{"formula": "RuIr", "sg": "P4/nmm, No. 129", "xc": "PBEsol+SOC", "density of states within about 0.2 eV of the Fermi level [states/eV per atom]": 0.907, "mean Fermi velocity [10⁵ m/s]": 6.035}
{"formula": "Rh5Sn", "sg": "R32", "xc": "GGA-PBEsol", "energy of formation [eV/atom]": -0.11}
{"formula": "alpha-quartz germania", "case": "biaxially strained by +3% in the (0001) plane", "observed": "unstrained GeO2 (P42/mnm): electronic permittivity 4.1 (in the basal plane); unstrained GeO2 (hexagonal, P3121): size of the birefringence 0.04; unstrained GeO2 (quartz, P3121): refractive index 1.735", "xc": "SG4", "lowest optical phonon at the zone centre (negative if imaginary) [cm⁻¹]": 102.9, "mean electronic relative permittivity": 3.030, "long-wavelength refractive index (mean over directions)": 1.741, "birefringence (extraordinary less ordinary index)": 0.013}
{"formula": "KLaHgBr6", "sg": "P312", "case": "at 1 GPa", "xc": "HSE", "calculated smallest direct gap [eV]": 3.414}
{"formula": "TaPt2", "sg": "I4/mmm", "xc": "HSE", "elastic constant C13 [GPa]": 188.7, "elastic constant C33 [GPa]": 471.9, "elastic constant C44 [GPa]": 103.3, "Poisson's ratio (Hill average)": 0.359}
{"formula": "Ca3As2P", "sg": "P-62m, No. 189", "case": "-1.5% [0001] uniaxial strain", "xc": "SevenNet-0 (machine-learned potential)", "volume [Å³/atom]": 25.9}
{"formula": "BiSbGeO5", "sg": "Cm, No. 8", "case": "uniaxial strain ∥ [001]: +2.4%, transverse dimensions constant", "xc": "r²SCAN", "calculated smallest direct gap [eV]": 2.811}
{"formula": "HfSi2GeO8", "sg": "Cmmm", "xc": "GGA-PBEsol", "calculated smallest direct gap [eV]": 3.014}